Computed values

formula & symmetry & case & theory & remark & result & measured \\
\hline
monoclinic PbMgSe2 & Cm & - & GGA-PBEsol & - & average electron effective mass 0.21 m₀ & - \\
rhombohedral ordered Hg0.5Mg0.5S & R3m & - & r²SCAN & - & m_h* (harmonic average over directions) 0.353 m₀ & - \\
monoclinic CdAl4SbAs3Se & Pm & biaxial ε_∥ = +2.25%, (100) plane & HSE & - & average electron effective mass 0.12 m₀ & - \\
tetragonal ZnSeO4 & I4_1/a & - & vdW-DF2 & - & average electron effective mass 0.35 m₀ & - \\
Ga5Al2As4Sb3 & R3m & - & r²SCAN & - & a-axis lattice constant 4.159 angstrom; c 71.37 angstrom; theoretical density 4.974 g/cm3; mean NN distance 2.507 angstrom & - \\
orthorhombic BaPdRhGe2 & F222 & - & LDA & - & calculated band gap 0.00 eV & - \\
tetragonal Sr2SiO4 & I4/mmm & - & DD-RSH-CAM & - & calculated smallest direct gap 7.783 eV & - \\
trigonal Cu2AsCl & P3m1 & 4.5 GPa & r2SCAN+D3(BJ) & - & volume 15.8 Å³/atom & - \\
zircon-type YbAsO4 & - & +3% uniaxial deformation along [001], cell otherwise fixed & GGA-PBEsol & 4f levels left out & calculated smallest direct gap 3.424 eV & - \\
CaF2-type PtAl2 & - & under uniaxial strain of +2% in the [111] direction & WC & - & calculated band gap 0.00 eV & unstrained PtAl2 (Fm-3m): band gap = 0 eV (a metal, no gap) \\
CrVO4-type GaPO4 & Cmcm & - & GW (G₀W₀@r2SCAN) & - & calculated smallest direct gap 6.528 eV & GaPO4 (P3121): band gap = 7.1 eV \\
triclinic ordered SnPtS3Te0.5Se0.5 & P1 & - & r2SCAN+D3(BJ) & - & theoretical density 6.408 g/cm3; mean NN distance 2.454 angstrom; a-axis lattice constant 6.634 angstrom; unit-cell parameter b 6.895 angstrom; c 7.349 angstrom; first-shell ⟨d⟩ at the Sn site 2.584 angstrom & - \\
hexagonal FeWP2 & P6_3/mmc & - & MACE-MPA-0 (machine-learned potential) & - & volume 13.0 Å³/atom & - \\
orthorhombic Zr2V2CN3 & Cmmm & keeping the Ti2V2CN3 lattice & LDA & - & electronic DOS in a window of about ±0.2 eV centered on the Fermi energy 0.480 states/eV per atom & - \\
monoclinic LiH4PCO3 & P2_1/c & under uniaxial strain of +2.4% in the [010] direction & r2SCAN+D3(BJ)-ATM & - & volume 9.8 Å³/atom & unstrained LiH4PCO3 (P21/c): volume = 9.95 Å³/atom (85 K, diffraction) \\
triclinic CH7Ga3O & P-1 & - & TASK & - & calculated smallest direct gap 3.536 eV & - \\
tetragonal Ru2NiAl & P4/mmm & - & PET-OMat-S (machine-learned potential) & - & ΔE_f -0.21 eV atom⁻¹ & - \\
monoclinic Hf4Pt2In5 & P2/m & - & r²SCAN & - & volume 21.0 Å³/atom & - \\
tetragonal PbCl2F & I4/mmm & - & r²SCAN & - & ΔE_f -1.38 eV atom⁻¹ & - \\
NbS2 & P-6m2 & at 2 GPa & TM & - & electronic DOS in a window of about ±0.2 eV centered on the Fermi energy 0.887 states/eV per atom; average electron speed at the Fermi level 2.453 10⁵ m/s & - \\
tetragonal KCuBi2O2S2 & P-4m2 & - & r2SCAN+D3(BJ) & - & theoretical density 6.948 g/cm3; mean NN distance 2.542 angstrom; a-axis lattice constant 4.012 angstrom; c 9.157 angstrom; average of the 4 shortest interatomic distances from the K site 2.742 angstrom & - \\
LaCdIn2Al4 & P4/mmm & +3% uniaxial strain along [110] & LDA & - & calculated band gap 0.00 eV & - \\
rhombohedral Cd7S2SeTe4 & R3m & - & r²SCAN & - & ΔE_f -0.48 eV atom⁻¹ & - \\
tetragonal ordered PbMgS0.5Se1.5 & P4mm & +3% equibiaxial strain in (110), other strain components zero & r²SCAN & - & m_h* (harmonic average over directions) 0.286 m₀; E_strain 14.40 meV atom⁻¹; avg. in-plane stress (+ = tension) 2.705 GPa & - \\